{"compound": "V3Mo2Ru", "space_group": "Cmmm", "method": "r²SCAN", "net magnetic moment μ [μB/atom]": 0.0}
{"compound": "Sb8Te3", "space_group": "R-3m", "method": "r²SCAN+D4", "theoretical density [g/cc]": 6.44, "energy relative to the most stable decomposition products [meV atom⁻¹]": 6, "density of states at the Fermi level [per eV per atom]": 0.05}
{"compound": "Mg2Ni7(021) surface", "space_group": "C2/m", "method": "r²SCAN", "surface energy γ [J/m2]": 2.0}
{"compound": "zinc-blende GaP", "space_group": "F-43m", "method": "diffusion Monte Carlo on cohesion (with LDA's fixed nodes)", "DMC atomization energy per atom [eV atom⁻¹]": 3.67, "experiment": "cohesive energy = 697 kJ/mol (heats of formation)"}
{"compound": "KAg4F5(001) surface", "space_group": "I4/m", "method": "r²SCAN+rVV10", "ionization potential [eV]": 5.6}
{"compound": "Dy4NiTl", "space_group": "F-43m", "method": "PBEsol+DMFT at 600 K with a fixed double counting, paramagnetic", "remark": "4f levels left out; 4f moments left out", "DMFT spectral gap in the paramagnetic state [eV]": 0.0, "DMFT mass enhancement": 1.02, "DMFT Sommerfeld coefficient per mole of formula units [mJ/(mol K²)]": 15.5, "maximum DMFT instantaneous local moment √⟨m_z²⟩ [μ_B]": 1.02, "max. long-lived local moment mz (DMFT, PM phase) [μ_B]": 0.04}
{"compound": "Hf3ZrO8(-111) surface", "space_group": "P1", "method": "r²SCAN", "surface energy γ [J/m2]": 1.4}
{"compound": "Ni9SiSb2", "space_group": "P4/mmm", "method": "r²SCAN", "theoretical density [g/cc]": 9.34, "energy relative to the most stable decomposition products [meV atom⁻¹]": 40, "E_coh [eV atom⁻¹]": 4.49, "density of states at the Fermi level [per eV per atom]": 0.64}
{"compound": "half-Heusler ScPdSb", "method": "r²SCAN", "maximum longitudinal piezoelectric constant e33 [C/m²]": 0.18, "d33,max [pC/N]": 1.5, "maximum longitudinal piezoelectric voltage coefficient [mV m/N]": 8.6, "highest piezoelectric charge constant in shear [pC/N]": 2.6, "hydrostatic charge constant (dh) [pC/N]": 0.0, "maximum thickness-mode coupling k_t² for longitudinal bulk acoustic waves [%]": 0.1}
{"compound": "double perovskite Ba2FeMoO6", "space_group": "Fm-3m", "method": "HSE", "calculated E_gap [eV]": 0.0}
{"compound": "rock-salt ThP", "method": "GGA-PBEsol", "theoretical density [g/cc]": 8.95, "energy relative to the most stable decomposition products [meV atom⁻¹]": -269, "density of states at the Fermi level [per eV per atom]": 0.62, "experiment": "density = 8.81 g/cm³ (NaCl type, 298 K, P-deficient)"}
{"compound": "InVO2", "space_group": "C2/m", "method": "r²SCAN+U", "formation energy [eV atom⁻¹]": -1.9}
{"compound": "MgBeS2(110) surface", "space_group": "I-42d", "method": "r²SCAN", "surface energy γ [J/m2]": 0.6}
{"compound": "YTiB4", "space_group": "P6/mmm", "method": "r²SCAN+DMFT at 600 K with a fixed double counting, paramagnetic", "DMFT spectral gap in the paramagnetic state [eV]": 0.0, "DMFT mass enhancement": 1.05, "DMFT Sommerfeld coefficient per mole of formula units [mJ/(mol K²)]": 3.7, "maximum DMFT instantaneous local moment √⟨m_z²⟩ [μ_B]": 1.52, "max. long-lived local moment mz (DMFT, PM phase) [μ_B]": 0.03}
{"compound": "HfZrN", "space_group": "P3m1", "method": "r²SCAN", "theoretical density [g/cc]": 9.85, "energy relative to the most stable decomposition products [meV atom⁻¹]": 20, "E_coh [eV atom⁻¹]": 6.96, "density of states at the Fermi level [per eV per atom]": 0.82}
{"compound": "Pd3PtCu6", "space_group": "P21/m", "method": "r²SCAN", "theoretical density [g/cc]": 11.49, "energy relative to the most stable decomposition products [meV atom⁻¹]": 15, "E_coh [eV atom⁻¹]": 4.26, "density of states at the Fermi level [per eV per atom]": 0.24}
{"compound": "CsK2PrSb2O6", "space_group": "P-3", "method": "r²SCAN+rVV10", "mean atomic volume [A^3/atom]": 21}
{"compound": "Nb3Co2Si", "space_group": "Fd-3m", "method": "PBEsol+DMFT at 600 K with a fixed double counting", "DMFT magnetic-ion character of the band-edge states (lesser of the two edge values, 0 if there is no gap or a broad band defines it) [%]": 0.00}
{"compound": "Ba2PCl", "space_group": "R-3m", "method": "HSE", "calculated E_gap [eV]": 1.9}
{"compound": "Zr3Cr2Ga6", "space_group": "Pmmn", "system": "(001) surface", "method": "GGA-PBEsol", "work function [eV]": 4.2}
{"compound": "CsCuO", "space_group": "I4/mmm", "method": "r²SCAN", "G [GPa]": 10, "elastic modulus (E) [GPa]": 26}
{"compound": "AsS2", "space_group": "P21", "method": "r²SCAN+rVV10", "formation energy [eV atom⁻¹]": -0.1}
{"compound": "Y2AuS", "space_group": "Cmcm", "method": "r²SCAN, harmonic", "frequency of the lowest-lying optic mode at the Brillouin-zone centre (r²SCAN, imaginary taken as negative) [1/cm]": 44, "r2SCAN frequency of the highest-lying Γ phonon before the LO-TO correction [1/cm]": 293, "r2SCAN frequency of the softest cell-doubling mode (imaginary shown as negative) [1/cm]": 23, "r2SCAN imaginary soft-mode frequency (most negative value, 0 if none) [1/cm]": 0, "maximum phonon frequency (r2SCAN) [1/cm]": 293, "⟨ωph⟩ (r2SCAN) [1/cm]": 148}
{"compound": "LaPt2Si", "space_group": "Cmcm", "method": "r²SCAN", "theoretical density [g/cc]": 11.57, "energy relative to the most stable decomposition products [meV atom⁻¹]": -30, "E_coh [eV atom⁻¹]": 6.22, "density of states at the Fermi level [per eV per atom]": 0.57}
{"compound": "zircon-type LuVO4", "space_group": "I41/amd", "method": "r²SCAN", "bulk modulus K [GPa]": 151, "experiment": "bulk modulus = 147 GPa (powder, high-pressure X-ray diffraction in methanol-ethanol)"}
{"compound": "ScAlTe3", "space_group": "Ama2", "method": "r²SCAN+rVV10", "mean atomic volume [A^3/atom]": 33}
{"compound": "ZnBe2Te3", "space_group": "Imm2", "method": "r²SCAN", "calculated E_gap [eV]": 2.3}
{"compound": "tetragonal Nb4N3", "method": "r²SCAN", "mean atomic volume [A^3/atom]": 12}
{"compound": "Sr3(BO3)2", "space_group": "R-3c", "method": "G0W0 with spin-orbit coupling", "calculated E_gap [eV]": 7.4}
{"compound": "In2VSe4", "space_group": "P-3m1", "method": "r²SCAN+rVV10", "formation energy [eV atom⁻¹]": -0.8}
{"compound": "MnFeIn2", "space_group": "P4/mmm", "method": "r²SCAN", "mean atomic volume [A^3/atom]": 17}
{"compound": "half-Heusler ZrPdGe", "space_group": "F-43m", "method": "the RPA on a second structure type (on r²SCAN's orbitals)", "RPA relative energy of the ZrBeSi-type structure [meV atom⁻¹]": 30, "magnitude of the RPA energy difference from the ZrBeSi-type phase [meV atom⁻¹]": 30}